r2SCAN+rVV10 predicts that tetragonal Sn$_{3}$SeTe$_{2}$ (#139) (at 3 GPa) has a calculated bandgap of 0.00 eV.
HLE16 predicts that orthorhombic KAlO$_{2}$ ((001) in-plane biaxial strain of +1.6%, no out-of-plane cell relaxation) has a calculated bandgap of 5.91 eV.
r2SCAN gives orthorhombic KHf$_{3}$O$_{2}$ (potassium hafnium oxide) (#71) a calculated bandgap of 0.00 eV.
HSE06 gives In2GeSTe2 (P3m1) a calculated bandgap of 0.00 eV.
rVV10 predicts that tetragonal CO$_{2}$ (#136) (at 4 GPa) has a calculated bandgap of 6.36 eV.
PBEsol+DMFT predicts that triclinic CuV$_{2}$O$_{6}$ (copper vanadium oxide) (#2) (+1% uniaxial deformation along [001]) has a calculated bandgap of 2.22 eV.
HSE06+D3 predicts that monoclinic AlGaS$_{2}$ (aluminum gallium sulfide) (#8) has a calculated bandgap of 2.46 eV.
Experiment gives Mn2AlB2 (Cmmm) a band gap of 0 eV (metallic, no gap). OFR2 predicts that Mn$_{2}$AlB$_{2}$ MAB phase (up-up-down magnetic order) has a calculated bandgap of 0.00 eV.
SCAN predicts that rhombohedral PbBi$_{2}$ZrO$_{6}$ (lead bismuth zirconium oxide) (#146) has a calculated bandgap of 2.60 eV.
PBEsol0 predicts that C7H3F2P (P21/m) has a calculated bandgap of 4.16 eV.
HSEsol gives Sb3AuO6 (P2/m) a calculated bandgap of 1.12 eV.
B3LYP gives RbKP6 (P4/nbm) a calculated bandgap of 2.33 eV.
When Zn0.40Cd0.60Te (alloy, F-43m) is measured, the band gap is 1.84 eV (film, 4.5 K, exciton photoluminescence plus binding energy). PBEsol gives monoclinic Cd$_{3}$Zn$_{2}$Te$_{5}$ (cadmium zinc telluride) (#8) (-0.8% biaxial strain parallel to (100)) a calculated bandgap of 0.83 eV.
PBEsol predicts that orthorhombic MoRu$_{5}$ intermetallic (#65) (-1% biaxial strain parallel to (001)) has a calculated bandgap of 0.00 eV.
HSE06 predicts that hexagonal CaAuAs (calcium gold arsenide) (#187) (+1.2% uniaxial deformation along [1-100]) has a calculated bandgap of 0.00 eV.
PBEsol+SOC gives EuCu4Sn2 (I4/mcm) a calculated bandgap of 0.00 eV.
HISS predicts that cubic Ni$_{11}$Si$_{5}$ (nickel silicide) (#221) has a calculated bandgap of 0.00 eV.
HSE06 gives hexagonal Nb$_{4}$InGaC$_{2}$ (niobium indium gallium carbide) (#187) a calculated bandgap of 0.00 eV.
As measured, unstrained FePd3 (Pm-3m) has a band gap of 0 eV (a metal, no gap). HISS predicts that L12 FePd$_{3}$ (-0.8% uniaxial deformation along [110]) has a calculated bandgap of 0.00 eV.
In the lab, unstrained Pt0.5Ni0.5 (alloy, disordered fcc, Fm-3m) shows a band gap of 0 eV (a metal, no gap). r2SCAN+SOC predicts that CuAu-type NiPt (+1.2% biaxial strain parallel to (100)) has a calculated bandgap of 0.00 eV.
r2SCAN gives tetragonal SrMoNO$_{2}$ (#123) a calculated bandgap of 0.00 eV.
GW (G0W0 from HSE06) gives orthorhombic Au$_{2}$AlGaS$_{4}$ (gold aluminum gallium sulfide) (#23) a calculated bandgap of 2.04 eV.
PBEsol gives rhombohedral V$_{3}$Cr$_{3}$Ge$_{2}$ (vanadium chromium germanide) (#155) (-0.8% biaxial strain parallel to (0001)) a calculated bandgap of 0.00 eV.
Measurements on CdP2 (P43212) find a band gap of 2.02 eV (single crystal, 293 K). GLLB-SC gives orthorhombic CdP$_{2}$ a calculated bandgap of 2.42 eV.
HSE06 gives La4PtO8 (Cmmm) (at 1.5 GPa) a calculated bandgap of 3.27 eV.
r2SCAN0 gives rhombohedral Cs$_{3}$MoO$_{3}$H$_{3}$ (#146) (+2% uniaxial deformation along [1-100]) (remark: doubtful: the cells may differ in a second way, such as a distortion that only some of them made, so their differences needn't come from the stated change) a calculated bandgap of 5.06 eV.
PBEsol gives monoclinic Zr$_{7}$TaSi$_{8}$ (zirconium tantalum silicide) (#8) a calculated bandgap of 0.00 eV.
Experiment gives unstrained Ta3Sn (A15, Pm-3n) a band gap of 0 eV (a metal, no gap). r2SCAN predicts that cubic Ta$_{3}$Sn intermetallic (#223) (+1% biaxial strain parallel to (110)) has a calculated bandgap of 0.00 eV.
LDA predicts that hexagonal Hf$_{2}$Ti$_{2}$Al$_{3}$ intermetallic (#191) has a calculated bandgap of 0.00 eV.
HSE06 predicts that cubic RbCdF$_{3}$ (#221) has a calculated bandgap of 5.18 eV.
HSE12 predicts that monoclinic AgBiTe (silver bismuth telluride) (#15) has a calculated bandgap of 0.56 eV.
r2SCAN gives orthorhombic Ag$_{2}$TiTe$_{3}$ (silver titanium telluride) (#36) a calculated bandgap of 0.27 eV.